{"compound": "tetragonal CaPd₃B", "space_group": "P4mm, #99", "method": "PBEsol", "remark": "without LO-TO splitting", "top zone-centre optical mode [cm⁻¹]": 532}
{"compound": "monoclinic Sr₂Hf₃S₈", "space_group": "C2/m, #12", "method": "r2SCAN", "formation energy per atom [eV atom⁻¹]": -2.04}
{"compound": "orthorhombic Al₂In₂BiAsSb₂", "space_group": "Fmm2, #42", "method": "r2SCAN", "effective mass of electrons [mₑ]": 0.04}
{"compound": "W2NiAl3", "space_group": "R-3m", "system": "-4.5% uniaxial strain along [0001]", "method": "r2SCAN", "DOS near EF (about ±0.2 eV) [states/eV per atom]": 0.366, "E_strain [meV atom⁻¹]": 40.76, "σ (uniaxial, tension positive) [GPa]": -21.76}
{"compound": "tetragonal Cs₂AlH₅", "space_group": "P4/mmm, #123", "method": "r2SCANh", "calculated bandgap energy [eV]": 3.16}
{"compound": "Ta4AlGe", "space_group": "I422", "method": "r2SCAN", "volume per atom [Å³/atom]": 16.8}
{"compound": "rhombohedral SrYAlGa₃", "space_group": "R3m, #160", "method": "r2SCAN", "crystal density [g/cm^3]": 5.461, "average nearest-neighbor distance [Å]": 2.932, "length of lattice vector a [Å]": 5.677, "cell parameter along the c axis [Å]": 13.49, "mean bond length at the Al site for 6-fold coordination [Å]": 2.782, "mean bond length at the Ga site for 6-fold coordination [Å]": 2.820}
{"compound": "MgHgZn3S5", "space_group": "R3m", "method": "HSE06", "remark": "without LO-TO splitting", "top zone-centre optical mode [cm⁻¹]": 390}
{"compound": "HfCuGaAl", "space_group": "Pmmm", "method": "HSE12s", "volume per atom [Å³/atom]": 16.1}
{"compound": "monoclinic Ba₄Sr₂Te₃S₃", "space_group": "Cm, #8", "method": "TM", "calculated bandgap energy [eV]": 1.72}
{"compound": "trigonal TaHf₄VC₃", "space_group": "P3m1, #156", "system": "on the lattice of TaNb4VC3", "method": "PBEsol", "remark": "doubtful", "DOS near EF (about ±0.2 eV) [states/eV per atom]": 0.839}
{"compound": "tetragonal CdSc₂O₄", "space_group": "P4̄2m, #111", "method": "LDA", "effective mass of electrons [mₑ]": 0.47}
{"compound": "cubic SrCaPtZn", "space_group": "F4̄3m, #216", "method": "r2SCAN", "crystal density [g/cm^3]": 6.663, "average nearest-neighbor distance [Å]": 3.155, "length of lattice vector a [Å]": 7.287, "average Zn-site bond length (8 nearest neighbors) [Å]": 3.155}
{"compound": "Ti3ReAu2", "space_group": "P4/mmm", "method": "HSE06", "formation energy per atom [eV atom⁻¹]": -0.49}
{"compound": "trigonal SrMn₂P₂", "space_group": "P3̄m1, #164", "method": "PET-OMat-S (machine-learned potential)", "remark": "without LO-TO splitting", "top zone-centre optical mode [cm⁻¹]": 379}
{"compound": "orthorhombic Ba₄BiTaO₈", "space_group": "Cmmm, #65", "method": "PBEsol", "calculated minimum vertical band gap [eV]": 2.214}
{"compound": "tetragonal AuSn", "space_group": "I4/mmm, #139", "method": "HSE06", "calculated bandgap energy [eV]": 0.00, "expt.": "AuSn (B8_1, P63/mmc): band gap 0 eV (a metal, no gap)"}
{"compound": "monoclinic CdHg₃Se₃Te", "space_group": "Cm, #8", "method": "WC", "volume per atom [Å³/atom]": 31.0}
{"compound": "monoclinic magnesium metavanadate", "space_group": "C2/m, #12", "system": "at 8 GPa", "method": "TM", "volume per atom [Å³/atom]": 10.3, "expt.": "MgV2O6 (C2/m) at ambient pressure: volume 11.28 Å³/atom (diffraction)"}
{"compound": "La2Pd2GeAs", "space_group": "P-6m2", "system": "at 2 GPa", "method": "r2SCAN", "volume change [%]": -2.072}
{"compound": "trigonal SnTiSSe₃", "space_group": "P3m1, #156", "method": "rVV10", "calculated bandgap energy [eV]": 0.00}
{"compound": "trigonal PbSi₄C₄Sn", "space_group": "P3m1, #156", "method": "PET-OMat-S (machine-learned potential)", "formation energy per atom [eV atom⁻¹]": 0.21}
{"compound": "HfTiS4", "space_group": "Imma", "method": "TASK", "calculated bandgap energy [eV]": 0.53}
{"compound": "orthorhombic ordered Ta₀.₅Nb₀.₅Bi", "space_group": "Pmm2, #25", "method": "r2SCAN", "frequency of the lowest Γ-point optical mode (negative values denote imaginary frequencies) [cm⁻¹]": 39.32}
{"compound": "trigonal MgPb₂Se₃", "space_group": "P3̄m1, #164", "method": "PBEsol", "volume per atom [Å³/atom]": 25.7}
{"compound": "trigonal BaTiV₂O₈", "space_group": "P3̄m1, #164", "method": "HSE06", "crystal density [g/cm^3]": 3.691, "average nearest-neighbor distance [Å]": 1.802, "length of lattice vector a [Å]": 5.497, "cell parameter along the c axis [Å]": 7.137, "average Ti-site bond length (6 nearest neighbors) [Å]": 1.935}
{"compound": "C15 YNi₂", "method": "BLYP", "DOS near EF (about ±0.2 eV) [states/eV per atom]": 0.569}
{"compound": "Ca2CuO2Cl", "space_group": "R-3m", "method": "PBEsol", "formation energy per atom [eV atom⁻¹]": -2.27}
{"compound": "tetragonal ordered Cd₀.₂₅Hg₀.₇₅Se", "space_group": "I4̄2m, #121", "method": "MS2", "remark": "doubtful: it includes the strain energy of another functional's geometry", "formation energy per atom [eV atom⁻¹]": -0.27}
{"compound": "tetragonal Be₂AuGaSe₄", "space_group": "I4̄2m, #121", "method": "PBEsol", "bulk modulus B0 [GPa]": 73}
{"compound": "tetragonal RuPt", "space_group": "P4/mmm, #123", "method": "r2SCAN+rVV10", "DOS near EF (about ±0.2 eV) [states/eV per atom]": 1.294, "Fermi-surface average of vF [10⁵ m/s]": 5.006}
{"compound": "rhombohedral In₂Ga₃P₃As₂", "space_group": "R3m, #160", "method": "PBEsol", "remark": "without LO-TO splitting", "top zone-centre optical mode [cm⁻¹]": 361}